Calculated properties

| compound | space group | case | method | result | experiment |
|---|---|---|---|---|---|
| CrTiWN3 | P-3m1 | - | PET-OMat-S (machine-learned potential) | minimum optical phonon frequency ω_min at the Γ point (imaginary modes negative) 59.64 cm^-1 | - |
| NaLaNi4Si2 (sodium lanthanum nickel silicide) | P-6m2, #187 | - | PET-OMat-S (machine-learned potential) | minimum optical phonon frequency ω_min at the Γ point (imaginary modes negative) 47.84 cm^-1 | - |
| BaAg2O2 (barium silver oxide) | I41/amd, #141 | - | DFT-PBEsol | minimum optical phonon frequency ω_min at the Γ point (imaginary modes negative) 31.58 cm^-1 | - |
| Cd2AsBr | P3m1 | - | MACE-MPA-0 (machine-learned potential) | minimum optical phonon frequency ω_min at the Γ point (imaginary modes negative) 27.54 cm^-1 | - |
| NiPtAg2Ru4 | P4/mmm | - | PET-OMat-S (machine-learned potential) | minimum optical phonon frequency ω_min at the Γ point (imaginary modes negative) -100.3 cm^-1 | - |
| zinc-blende SiGe | F-43m | +2.4% biaxial strain in the (110) plane | DFT-PBE | minimum optical phonon frequency ω_min at the Γ point (imaginary modes negative) 378.1 cm^-1 | - |
| intermetallic Pt2Al3 | P-3m1, #164 | -2.4% (0001) biaxial strain | MEAM (force field) | minimum optical phonon frequency ω_min at the Γ point (imaginary modes negative) 130.5 cm^-1 | - |
| ordered Sc0.5Ga0.5N | R-3m, #166 | cell parameters taken from ScInN2 | DFT-r2SCAN | minimum optical phonon frequency ω_min at the Γ point (imaginary modes negative) -48.27 cm^-1; average high-frequency dielectric constant 9.006; orientationally averaged refractive index in the long-wavelength limit 3.001 | - |
| intermetallic NbSnBi | Cc, #9 | - | PET-OMat-S (machine-learned potential) | minimum optical phonon frequency ω_min at the Γ point (imaginary modes negative) 51.44 cm^-1 | - |
| HgZnSSe | P3m1 | - | PBE+D3(BJ) | minimum optical phonon frequency ω_min at the Γ point (imaginary modes negative) 28.10 cm^-1 | - |
| GaTlPAs | Pmm2, #25 | -0.75% (001) biaxial strain | DFT-PBEsol | minimum optical phonon frequency ω_min at the Γ point (imaginary modes negative) 47.35 cm^-1 | - |
| Mg2SrCO | P3m1, #156 | - | DFT-PBEsol | minimum optical phonon frequency ω_min at the Γ point (imaginary modes negative) 128.0 cm^-1 | - |
| 1T-TaS2 | - | under uniaxial strain of -0.5% in the [1-100] direction | PBE+D3(BJ) | minimum optical phonon frequency ω_min at the Γ point (imaginary modes negative) 228.8 cm^-1 | - |
| Al2NP | P3m1, #156 | - | PBE+D3(BJ) | minimum optical phonon frequency ω_min at the Γ point (imaginary modes negative) 143.1 cm^-1 | - |
| ZnSiN2 | P3m1, #156 | under uniaxial strain of -0.8% in the [1-100] direction | PET-OMAD-S (machine-learned potential) | minimum optical phonon frequency ω_min at the Γ point (imaginary modes negative) 160.1 cm^-1 | - |
| MgI2 (magnesium iodide) | R-3m, #166 | - | SevenNet-l3i5+D3(BJ) (machine-learned potential) | minimum optical phonon frequency ω_min at the Γ point (imaginary modes negative) 58.21 cm^-1 | - |
| InCuGa2O4 (indium copper gallium oxide) | P-6m2, #187 | - | SevenNet-l3i5+D3(BJ) (machine-learned potential) | minimum optical phonon frequency ω_min at the Γ point (imaginary modes negative) 29.03 cm^-1 | - |
| TaVCSi | R3m, #160 | - | MACE-MPA-0 (machine-learned potential) | minimum optical phonon frequency ω_min at the Γ point (imaginary modes negative) 100.4 cm^-1 | - |
| HfSiTe | - | sheet, +0.5% biaxial strain in its plane | optB88-vdW | minimum optical phonon frequency ω_min at the Γ point (imaginary modes negative) 40.49 cm^-1 | - |
| Sn3SeTe2 | P-3m1, #164 | under an applied pressure of 8 GPa | PET-OMAD-S (machine-learned potential) | minimum optical phonon frequency ω_min at the Γ point (imaginary modes negative) 79.02 cm^-1 | - |
| W3ZrO8 (tungsten zirconium oxide) | P2/m, #10 | - | PET-OMAD-S (machine-learned potential) | minimum optical phonon frequency ω_min at the Γ point (imaginary modes negative) 82.80 cm^-1 | - |
| Al2SeS | P-6m2 | on the lattice of Ga2SeS | PBE+D3(BJ) | minimum optical phonon frequency ω_min at the Γ point (imaginary modes negative) 28.61 cm^-1; average high-frequency dielectric constant 6.406; orientationally averaged refractive index in the long-wavelength limit 2.531; birefringence (ne − no) -0.280 | - |
| Ta2O5 (tantalum oxide) | Cmmm, #65 | - | PET-OMAD-S (machine-learned potential) | minimum optical phonon frequency ω_min at the Γ point (imaginary modes negative) 19.35 cm^-1 | - |
| ordered In0.5Sc0.25Al0.25N | Cm, #8 | - | DFT-PBE | minimum optical phonon frequency ω_min at the Γ point (imaginary modes negative) 103.5 cm^-1 | - |
| InN (indium nitride) | Pa-3, #205 | - | DFT-PBEsol | minimum optical phonon frequency ω_min at the Γ point (imaginary modes negative) 73.74 cm^-1 | - |
| In2GaSb2As | Imm2 | - | DFT-r2SCAN | minimum optical phonon frequency ω_min at the Γ point (imaginary modes negative) 46.99 cm^-1 | - |
| ordered Ga0.5Al0.5P0.5As0.5 | P3m1, #156 | - | DFT-PBEsol | minimum optical phonon frequency ω_min at the Γ point (imaginary modes negative) 50.21 cm^-1 | - |
| Li2ClF | P4/mmm | +1.5% uniaxial strain along [100] | PET-OMAD-S (machine-learned potential) | minimum optical phonon frequency ω_min at the Γ point (imaginary modes negative) -254.9 cm^-1 | - |
| intermetallic Pd2Au | Immm, #71 | sheared by +4.5% between the [100] and [010] axes | PET-MAD-S 1.6 (machine-learned potential) | minimum optical phonon frequency ω_min at the Γ point (imaginary modes negative) 99.23 cm^-1 | - |
| TiPtSi | F-43m | - | DFT-PBE | minimum optical phonon frequency ω_min at the Γ point (imaginary modes negative) 247.3 cm^-1; average high-frequency dielectric constant 18.24; orientationally averaged refractive index in the long-wavelength limit 4.271; birefringence (ne − no) 0.000 | - |
| ThGeO4 | I41/amd | - | DFT-PBEsol | minimum optical phonon frequency ω_min at the Γ point (imaginary modes negative) 101.0 cm^-1; average high-frequency dielectric constant 4.043; orientationally averaged refractive index in the long-wavelength limit 2.011; birefringence (ne − no) 0.083 | refractive index = 1.954 (at 589 nm, along c, polarizing microscope) |
| intermetallic AgIn | P-6m2, #187 | +4.5% biaxial strain in (0001), no Poisson relaxation | DFT-PBE | minimum optical phonon frequency ω_min at the Γ point (imaginary modes negative) 55.91 cm^-1 | - |